Simulation summary

trigonal NiCl2 (space group P-3m1) / rev-vdW-DF2 / largest spin moment on one atom: 1.423 μB [lab value: NiCl2 (R-3m): ordered moment 2.11 μB (for Ni)]
BiScAl2O6 (space group I-42m), at 4 GPa / LAK / computed smallest direct gap: 3.515 eV
tetragonal Pb2TiNbO6 (space group P4/mmm) / MACE-MPA-0 (machine-learned potential) / volume: 13.3 Å³/atom
Ge3Sn (space group P-6m2) / HSE06 hybrid DFT (remark: doubtful: the step to a band edge, which was taken from another method's bands, may not hold here) / computed band gap: 0.00 eV
orthorhombic BaCaTi2O6 (space group Imm2), +2% biaxial strain in the (001) plane / GGA-PBEsol / computed smallest direct gap: 2.150 eV
AlBN2 (space group R3m) / DFT-LDA / volume: 8.0 Å³/atom
IrO2 (space group P42/mnm) / GGA-PBEsol / bulk modulus: 300 GPa
moissanite-6H (SiC), started as P63mc / r2SCAN meta-GGA / energy relative to the P3m1 structure: -0.30 meV/atom